First-principles data

AlBN2 (P-6m2, #187) by PBE+D4 -> V/N 11.9 A^3/atom
Ni4TiGeO8 (F-43m) by DFT-r2SCAN (remark: not the ground state) -> V/N 10.1 A^3/atom
ZnSnPAs (I2_12_12_1, #24) by MACE-MPA-0 (machine-learned potential) -> V/N 24.7 A^3/atom
Si5C3 (Cm, #8), biaxial ε∥ = -2.4%, (001) plane by DFT-PBEsol -> V/N 12.2 A^3/atom
Ga4Al2N3As3 (P3m1, #156), biaxial ε∥ = -2%, (0001) plane by DFT-PBEsol -> V/N 15.9 A^3/atom
B2 CoFe by PET-OMat-S (machine-learned potential) -> V/N 11.5 A^3/atom; vs experimental value: volume = 11.66 Å³/atom (diffraction)
Ga4Al3Sb3As4 (R3m, #160) by DFT-PBE -> V/N 26.4 A^3/atom
Mg15Eu4Cu4Al (Cmmm) by PBE+U -> V/N 23.8 A^3/atom